[MACE-MPA-0 (machine-learned potential)] L12 TiPt3 in Pm-3m, #221, Bi_Pt defect, substitution level 1/24: substitutional energy = 2.73 eV
[r2SCAN] ordered In0.75Ga0.25P0.5As0.5 in P-4m2, #115, neutral V_As defect (site 3 of 3), 32-atom cell, μ_i = μ_i(pure element): ΔE_f = 2.67 eV
[HSE06] D019 WIr3, Pd_W defect, substitution level 1/6 (remark: doubtful: it includes the strain energy of another functional's geometry): substitutional energy = 2.15 eV
[HSE06] Cu3Sn2Bi in P6_3/mmc, #194, (10-10) surface plane, film 3.6 angstroms in thickness (remark: doubtful: it includes the strain energy of another functional's geometry): surface energy per unit area = 0.48 J m-2
[SevenNet-l3i5 (machine-learned potential)] Cs2TlMnCl6 in Fm-3m, #225, neutral V_Cl defect, 40-atom cell, μ_i = μ_i(pure element): ΔE_f = 0.79 eV
[evGW@r2SCAN] Sr2SnO4 in P4_2/ncm, #138, Ca_Sr defect, substitution level 1/8: calculated max. energy gap near E_F = 5.458 eV, calculated energy of the lowest unoccupied state relative to the highest occupied state = 5.458 eV; vs lab value: undoped Sr2SnO4 (Cmce): optical gap 4.6 eV (roughly, at an unstated temperature, by optical absorption)
[MEAM (force field)] Pd5Cu4 in I4/mmm, #139: polycrystalline shear modulus in the Voigt-Reuss-Hill approximation = 47.73 GPa, polycrystalline Young's modulus (Hill) = 131.3 GPa, elastic stiffness coefficient c11 = 245.6 GPa, elastic stiffness coefficient c12 = 140.6 GPa, elastic stiffness coefficient c13 = 157.8 GPa, elastic stiffness coefficient c33 = 187.4 GPa
[HSE06] TaIr4Al5 in P4/mmm, #123, (101) surface plane, film 8.7 angstroms in thickness: near-Fermi-level density of states (DOS, window half-width ≈ 0.2 eV) = 0.286 states/eV per atom
[TASK] ordered PbSe0.5Te0.5 in Pmmn, #59, (100) surface plane, film 17.7 angstroms in thickness: ionization potential (IP) = 4.64 eV
[PBEsol] Ti5Co4Cu in P4/mmm: atomic volume = 12.9 Å³/atom
[PBEsol] KTaO3 in Pm-3m, Al substituting for Ta, 1 in 8 (remark: doubtful: the moment doesn't fit the electron count, so bands are partly filled on this k-mesh): net μ_spin per cell = 1.331 μB, highest spin moment of any atom = 0.124 μB
[r2SCAN] Sc5SbTe4 in I4/m, #87, Br_Te defect, substitution level 1/12: near-Fermi-level density of states (DOS, window half-width ≈ 0.4 eV) = 0.734 states/eV per atom
[r2SCAN] Sc2CuS, (110) surface slab, thickness ≈ 10 Å, indices referred to the ordered cell, Lu substituted for the outermost Sc: near-Fermi-level density of states (DOS, window half-width ≈ 0.2 eV) = 0.653 states/eV per atom
[MACE-MPA-0 (machine-learned potential)] MgPtIn in I4mm (remark: without LO-TO splitting): ω_max(Γ) = 269 cm-1
[r2SCAN] ordered Ge2Sn1.5Si1.5C3 in Cm, #8: E_f = 0.49 eV per atom
[PBEsol] Ti3AuC in Pm-3m, #221, neutral V_C defect, periodic cell with 40 atoms: near-Fermi-level density of states (DOS, window half-width ≈ 0.4 eV) = 0.791 states/eV per atom
[MACE-MPA-0 (machine-learned potential)] ScIrCoB2 in I-4m2, #119, neutral V_Co defect, 25-atom cell, μ_i = μ_i(pure element): ΔE_f = 1.52 eV
[HSE06] La3CSb in Pm-3m, #221: near-Fermi-level density of states (DOS, window half-width ≈ 0.4 eV) = 0.573 states/eV per atom, polycrystalline shear modulus in the Voigt-Reuss-Hill approximation = 44.26 GPa, polycrystalline Young's modulus (Hill) = 109.2 GPa, elastic stiffness coefficient c11 = 145.0 GPa, elastic stiffness coefficient c12 = 29.92 GPa, elastic stiffness coefficient c44 = 37.09 GPa
[r2SCAN+D3(BJ)] TeSe2 in C2/m, #12, two-dimensional structure, 2-layer slab: ionization potential (IP) = 5.22 eV
[r2SCAN] Cu4Al7NiO16 in P2/m, far pair (remark: doubtful): near-Fermi-level density of states (DOS, window half-width ≈ 0.4 eV) = 0.295 states/eV per atom, spin polarization ratio near the Fermi energy = -93.79 %, net μ_spin per cell = 6 μB, highest spin moment of any atom = 0.661 μB
[PET-OMat-S (machine-learned potential)] Mg2YGa4 in C2/c, #15 (remark: without LO-TO splitting): ω_max(Γ) = 267 cm-1
[LDA] Pb3CdSeTe3 in Pmmm, #47, Zn_Cd defect, substitution level 1/4: calculated energy of the lowest unoccupied state relative to the highest occupied state = 0.000 eV
[LDA] TiAu4 in I4/m, #87, (100) surface plane, film 12.9 angstroms in thickness: near-Fermi-level density of states (DOS, window half-width ≈ 0.2 eV) = 0.550 states/eV per atom
[PET-MAD-S 1.6 (machine-learned potential)] Sc4MoAl3 in I4/mmm, #139: E_f = -0.40 eV per atom